Within HSE06, Ba5(BO3)3F (Pnma, No. 62) is found to have a theoretical smallest direct gap of 5.68 eV and a theoretical E_g (with SOC) of 5.68 eV. In the lab, it shows an optical gap of 5.42 eV (orthorhombic, Sr5(BO3)3F type, single crystal, 80 K, optical absorption). Within r2SCAN+rVV10, MnPdTe2 (R3m, No. 160) is found to have a n(Te 5p) per atom summed over filled states of 4.4 and a normalized first moment of the occupied Te 5p projected density of states about E_F of -3.05 eV. Within r2SCAN+rVV10, C17H19N (P-1, No. 2) is found to have an energy above the convex hull of 125 meV/atom, a crystal binding energy relative to isolated atoms of 4.92 eV/atom and a density ρ of 1.24 g cm⁻³. Within HSE06, MgIr2O6 (P321, No. 150) is found to have a theoretical energy gap of 0.0 eV. Within r2SCAN+rVV10, C26H34O8 (P1) is found to have an energy offset between the first and second valence bands of 0.55 eV. ScTiCo4 (F-43m) was studied in r²SCAN, where its n(Sc 3d) per atom summed over filled states equals 2.0, its normalized first moment of the occupied Sc 3d projected density of states about E_F equals -2.36 eV, its n(Ti 3d) per atom summed over filled states equals 2.9, its normalized first moment of the occupied Ti 3d projected density of states about E_F equals -2.11 eV, its n(Co 3d) per atom summed over filled states equals 7.8 and its normalized first moment of the occupied Co 3d projected density of states about E_F equals -2.62 eV. CsAlP2Se7 (C2, No. 5) was studied in r2SCAN+rVV10, where its energy above the convex hull equals 0.0 meV/atom, its crystal binding energy relative to isolated atoms equals 3.34 eV/atom and its density ρ equals 4.07 g cm⁻³. Within r²SCAN, Ti3VRu4 (Pmmm, No. 47) is found to have a density of states at the Fermi energy of 0.35 per eV per atom. Within r²SCAN, YHf2N3 (Immm, No. 71) is found to have an average Bader volume per Y atom of 12.2 Å^3, an average Bader volume per Hf atom of 11.5 Å^3 and an average Bader volume per N atom of 13.1 Å^3. Within r2SCAN+rVV10, Ba6AuN3 (P21/m, No. 11) is found to have a nearest-neighbour bond length d(Ba–N) of 2.55 angstrom and a nearest-neighbour bond length d(Ba–Au) of 3.35 angstrom. Within r²SCAN, Ba3ZnIn4 (Pmmn, No. 59) is found to have a ΔE_f of -0.5 eV/atom. Li14Cr2N8H (P-3) was studied in r²SCAN, where its total magnetic moment per atom equals 0.0 Bohr magnetons per atom. RhPtGaAl (P4mm, No. 99) was studied in r²SCAN, where its n(Rh 4d) per atom summed over filled states equals 8.5, its normalized first moment of the occupied Rh 4d projected density of states about E_F equals -3.26 eV, its n(Pt 5d) per atom summed over filled states equals 9.0, its normalized first moment of the occupied Pt 5d projected density of states about E_F equals -4.37 eV, its n(Ga 4s) per atom summed over filled states equals 1.0 and its normalized first moment of the occupied Ga 4s projected density of states about E_F equals -8.48 eV. RbAuTe2 (P4/mbm) was studied in r2SCAN+rVV10, where its ΔE_f equals -0.6 eV/atom. Y2RuGa (P4/mmm, No. 123) was studied in r²SCAN, where its n(Ga 4p) per atom summed over filled states equals 2.3 and its normalized first moment of the occupied Ga 4p projected density of states about E_F equals -1.96 eV. Within r²SCAN, YHfPt (P4/nmm, No. 129) is found to have a volume-normalized absorption cross section of a small nanosphere in water (400–700 nm) of 20 μm²/μm³ and a volume-normalized absorption cross section of a small nanosphere in water (700–1350 nm) of 6.3 μm²/μm³. Within r²SCAN, Ba3Pt2O9 (R-3c, No. 167) is found to have a C11 of 156 GPa, a C12 of 64.9 GPa, a C13 of 49.1 GPa, a C33 of 133 GPa, a C44 of 25.8 GPa and a C14 of -0.8 GPa. Within r2SCAN+rVV10 shifted to the HSE06 gap, C6H5O3PSn (Cc) is found to have an index of refraction at 589 nm along a principal axis tilted 47° from a of 1.76, a refractive index at 589 nm for light polarized along b of 1.93 and a refractive index at 589 nm at 30° to the c axis of 1.93. Li2SrPuBr8 (P-1, No. 2) was studied in HSE06, where its theoretical energy gap equals 1.9 eV. ZrSnCl6 (R-3, No. 148) was studied in r2SCAN+rVV10, where its energy offset between the first and second valence bands equals 1.09 eV. W2SeS3 (Pm) was studied in r2SCAN+rVV10, where its Pugh's ratio B/G equals 1.42, its longitudinal wave velocity equals 3.72 km/s, its shear wave velocity equals 2.24 km/s, its average sound velocity equals 2.48 km/s, its Debye temperature θ_D equals 278 K and its minimum phonon thermal conductivity equals 0.65 W/m·K. Within r2SCAN+U, BaCo(CO3)F2 (P63, No. 173) is found to have an electron band mass of 8.90 m0. Within r²SCAN, La2FeIr2 (Immm, No. 71) is found to have a n(Ir 5d) per atom summed over filled states of 8.0 and a normalized first moment of the occupied Ir 5d projected density of states about E_F of -2.75 eV. Within r2SCAN+rVV10, C6H5ClN4 (P21/c, No. 14) is found to have a volume per atom of 10 A^3/atom. As measured, it has a volume of 11.13 Å³/atom (100 K, diffraction). Ca2SnIrO6 (P21/c, No. 14) was studied in HSE06, where its theoretical energy gap equals 1.7 eV. Within r²SCAN, Sc2ZrZnN (P4/mmm, No. 123) is found to have a bulk elastic modulus of 126 GPa. CsMgPO4 (P21/c, No. 14) was studied in r2SCAN+SOC, where its E_g (r2SCAN+SOC) equals 5.39 eV. C4H6N4O7 (P-1, No. 2) was studied in r2SCAN+rVV10, where its effective electron mass at 18° to the c direction equals 13 m0 and its m_e* at 24° from the (010) plane normal equals 22 m0. C12H8Ag3N3O7 (P-1, No. 2) was studied in r2SCAN+rVV10, where its effective mass of holes at 15° to the ac-plane normal equals 7.3 m0, its hole effective mass at 20° from [101] equals 19 m0 and its hole effective mass at 3° from [10−1] equals 25 m0. alpha-FeO(OH) was studied in r2SCAN+U, where its band gap pressure coefficient equals -11.4 meV/GPa, its theoretical hydrostatic deformation potential of the gap (dE_g/dlnV) equals 1.37 eV, its theoretical derivative of the smallest direct gap with respect to ln V equals 1.37 eV, its relative change in magnetic moment per unit volumetric strain, (dM/M)/(dV/V) equals 0.05 and its hydrostatic bulk modulus equals 120 GPa. In experiments on FeO(OH) (Pnma), the bulk modulus is 111 GPa (compression to 24.5 GPa at room temperature). Within r²SCAN, Co5Zn3 (Cmmm) is found to have a hyperbolic bandwidth of 0.00 eV and an average imaginary part of the interband relative permittivity (800–2500 nm) of 45. CsK2TeF (P4/mmm, No. 123) was studied in HSE06, where its theoretical smallest direct gap equals 2.89 eV, its theoretical E_g (with SOC) equals 2.62 eV and its theoretical direct band gap with SOC equals 2.62 eV.